Compound & Space group & Method & Remark & ΔH$_{f}$ [eV per atom] & expt. \\
\hline
YZrSnC & #187 & PBEsol & - & -0.76 & - \\
InGaNAs & P3m1 & WC & doubtful: it includes the strain energy of another functional's geometry & 0.01 & - \\
NiAu$_{3}$In$_{8}$ & #221 & r²SCAN & - & -0.28 & - \\
Cs$_{2}$TeBr$_{4}$I$_{2}$ & #12 & optB86b-vdW & doubtful: it includes the strain energy of another functional's geometry & -1.33 & - \\
TaWMo2P4 & Pmm2 & HSE06 & doubtful: it includes the strain energy of another functional's geometry & -0.74 & - \\
SrGeF6 & Fm-3m & r2SCAN+rVV10+SOC & - & -3.31 & - \\
Hf2TaWS4Se4 & C2/m & r2SCAN+D3(BJ) & - & -1.19 & - \\
palmierite-type Ba$_{3}$Nb$_{2}$O$_{8}$ & - & HSE06 & - & -3.00 & - \\
Ag$_{2}$Al$_{2}$TeSe$_{3}$ & #5 & LDA & - & -0.50 & - \\
Ta$_{4}$ZrRh & #123 & AM05 & doubtful: it includes the strain energy of another functional's geometry & -0.09 & - \\
V$_{2}$Ni$_{2}$PtPd & #25 & PBEsol & - & -0.35 & - \\
MoPt$_{3}$ & #194 & HSE06 & - & -0.28 & - \\
ZrAgCuSn & #216 & RPA@r2SCAN & - & -0.09 & - \\
YAg$_{2}$ & #139 & HSE06 & - & -0.35 & formation enthalpy -79.8 kJ/mol (high-temperature direct synthesis calorimetry) \\
Li$_{4}$TiS$_{4}$ & #121 & HSE06 & - & -1.46 & - \\
Na$_{2}$BaSnCl$_{6}$ & #146 & PET-OMAD-S (machine-learned potential) & - & -1.79 & - \\
AlAgCu$_{4}$ & #216 & PET-OMAD-S (machine-learned potential) & - & -0.03 & - \\
HfZrO & #156 & MACE-MPA-0 (machine-learned potential) & - & -1.79 & - \\
BeTe & #216 & r²SCAN & - & -0.47 & - \\
HfVAl$_{6}$ & #123 & HSE06 & - & -0.38 & - \\
GaAl$_{4}$Sb$_{5}$ & #44 & PET-MAD-S 1.6 (machine-learned potential) & - & -0.26 & - \\
Ca$_{2}$PtAu & #123 & SCAN & - & -0.98 & - \\
MgLuAlO$_{4}$ & #74 & r²SCAN & - & -3.26 & - \\
CsRbH$_{2}$S$_{2}$ & #6 & RPA@r2SCAN & - & -0.97 & - \\